Calculated properties

GFN1-xTB (tight binding) predicts that rutile TiO2 ((001) biaxial strain, ε = +0.75%) has a lowest optical phonon at the zone centre (negative if imaginary) of -174.2 cm⁻¹. GGA-PBE gives Zn4Se3S (Pm-3m) (remark: doubtful) a density of states within about 0.2 eV of the Fermi level of 0.256 states/eV per atom. rev-vdW-DF2 predicts that AlBN2 (P-62m) has a formation energy of -1.02 eV per atom. PET-OMAD-S+D3(BJ) (machine-learned potential) gives monoclinic SnSi3CGe3 (Cm, No. 8) (-1% [100] uniaxial strain) a volume of 18.7 Å³ per atom. GGA-PBEsol gives cubic WSiO4 (F-43m, No. 216) (pressure: 1.5 GPa) (remark: doubtful) a lattice constant a of 8.049 Å and a mean distance from the W site to its 4 nearest neighbours of 1.874 Å. HSE06@PBE gives a sheet of ZrSnS4 (biaxial in-plane strain ε = +1%) an ionization energy of 7.20 eV. HSE predicts that a sheet of HfVS2Se2 (remark: doubtful: this k-mesh is coarse for a metal) has a work function of 5.95 eV. GGA-PBE predicts that a sheet of LiBiCl4 (biaxial in-plane strain ε = -1.5%) has an energy relative to the unstrained cell of 1.557 meV/atom and a mean in-plane stress, positive in tension of -0.381 N/m. GGA-PBEsol predicts that a sheet of ordered Sn0.5Ge0.5SSe (remark: doubtful) has an ionization energy of 5.78 eV. HSE gives orthorhombic SnSSe (I2_12_12_1, No. 24) a computed smallest direct gap of 2.174 eV. GGA-PBE gives alpha-GaAsO4 (P3_121, No. 152) ((11-20) biaxial strain, ε = -1.5%) (remark: doubtful) a hole mass (harmonic mean over directions) of 8.486 m_e. GFN1-xTB (tight binding) predicts that omega-phase Ti (-0.5% [11-20] uniaxial strain) has a lowest optical phonon at the zone centre (negative if imaginary) of -46.00 cm⁻¹. HSE06@PBE gives Nb2O5 (P2/m) (-2% uniaxial strain along [010]) a computed smallest direct gap of 4.557 eV. As measured, unstrained Nb2O5 (orthorhombic T-phase, Pbam) has a band gap of 3.42 eV (powder, UV-vis spectroscopy). PBEsol+D3 predicts that In6GaAs7 (R3m) has a volume of 27.4 Å³ per atom. r²SCAN predicts that FeSi-type RuSi has a shear modulus (Hill average) of 112.5 GPa, a Young's modulus (Hill average) of 288.9 GPa, an elastic constant C11 of 322.9 GPa, an elastic constant C12 of 173.4 GPa and an elastic constant C44 of 147.9 GPa. DFT-LDA predicts that orthorhombic Ir4CoCu4Al7 (Cmm2, No. 35) ((100) biaxial strain, ε = -0.75%) has a longest distance from Al to its first shell of neighbours of 3.106 Å and a strain normal to the (100) plane of 0.583 %. GFN1-xTB (tight binding) predicts that monoclinic Mo2CoS4 (C2/m, No. 12) ((010) biaxial strain, ε = -2.25%) has a density of states within about 0.2 eV of the Fermi level of 0.761 states/eV per atom, an energy relative to the unstrained cell of 11.23 meV/atom and a mean in-plane stress, positive in tension of -5.091 GPa. HSEsol predicts that In3GaN4 (P-43m) has a computed smallest direct gap of 0.965 eV. EAM (force field) predicts that orthorhombic CoAg2Cu (Pmm2, No. 25) ((001) biaxial strain, ε = -1.5%) has a volume of 14.4 Å³ per atom. GGA-PBE gives tetragonal ordered PbZr0.5Hf0.5O3 (P4mm, No. 99) ((001) biaxial strain, ε = -0.5%) a hole mass (harmonic mean over directions) of 0.613 m_e, an energy relative to the unstrained cell of 0.555 meV/atom and a mean in-plane stress, positive in tension of -1.075 GPa. PET-OMat-S (machine-learned potential) predicts that trigonal NiPt (P3m1, No. 156) has a volume of 13.5 Å³ per atom. PBE+D3(BJ) predicts that monoclinic NbWMo2S8 (Cm, No. 8) (+2.4% [010] uniaxial strain) has a lattice constant a of 11.82 Å, a lattice constant b of 3.275 Å, a lattice constant c of 11.03 Å, a density of 5.705 g/cm³, a mean distance to the nearest neighbour of 2.404 Å and a shortest distance from W to its first shell of neighbours of 2.386 Å. PET-MAD-S 1.6 (machine-learned potential) predicts that tetragonal YHfRu2 (P4/mmm, No. 123) has a shear modulus (Hill average) of 59.91 GPa, a Young's modulus (Hill average) of 157.6 GPa, an elastic constant C11 of 301.0 GPa, an elastic constant C12 of 64.73 GPa, an elastic constant C13 of 67.52 GPa and an elastic constant C33 of 278.4 GPa. LAK gives a sheet of WTe2 (biaxial in-plane strain ε = -0.8%) an ionization energy of 4.67 eV. revTPSS predicts that defect chalcopyrite CdGa2Se4 has a hole mass (harmonic mean over directions) of 0.327 m_e. PET-MAD-S 1.6 (machine-learned potential) predicts that tetragonal CuGa (P4/mmm, No. 123) has a volume of 13.4 Å³ per atom. GGA-PBE predicts that monoclinic W2NiBP2 (C2/m, No. 12) has a largest spin moment on one atom of 0.000 μB. GGA-PBEsol predicts that Hf2VCN2 (P3m1) (on the lattice of Ti2VCN2) has a density of states within about 0.2 eV of the Fermi level of 0.340 states/eV per atom. Stillinger-Weber (force field) predicts that monoclinic ordered ZnS0.75Te0.25 (Cm, No. 8) (pressure: 2 GPa) has a volume of 21.7 Å³ per atom. GGA-PBE gives monoclinic SnGeSiS6 (Cc, No. 9) an electron effective mass of 0.57 electron masses. PBE+U gives cubic Mg2Gd3Ni6 (Im-3m, No. 229) a volume of 17.2 Å³ per atom. GGA-PBEsol predicts that tetragonal VTaC2 (I4_1/amd, No. 141) (-2% [100] uniaxial strain) has a volume of 9.9 Å³ per atom.